Computed values

1. GeO in Cmce: rev-vdW-DF2 cell volume per atom 15 Å3/atom
2. cubic Al (aluminum) in Fm-3m: DFT-PBEsol (remark: doubtful) cell volume per atom 16 Å3/atom; vs measured: volume 16.60 Å³/atom (diffraction)
3. hexagonal RuMoCN in P-6m2, at 4 GPa: MACE-MPA-0 (machine-learned potential) cell volume per atom 10 Å3/atom
4. half-Heusler MgAuSn in F-43m, +2.4% uniaxial strain along [110]: PBE+D3 cell volume per atom 23 Å3/atom; vs measured: unstrained MgAuSn (F-43m): volume 21.95 Å³/atom (diffraction)
5. La4CdOS6 in P63mc: PET-OMat-S (machine-learned potential) cell volume per atom 23 Å3/atom
6. orthorhombic In$_{2}$BiBr in Imm2, +0.75% biaxial strain in the (001) plane: DFT-PBEsol cell volume per atom 30 Å3/atom
7. cubic Mo$_{6}$GaBi in Pm-3: DFT-PBE cell volume per atom 16 Å3/atom
8. monoclinic Hf$_{2}$SiN$_{3}$ in C2/m: DFT-PBEsol cell volume per atom 10 Å3/atom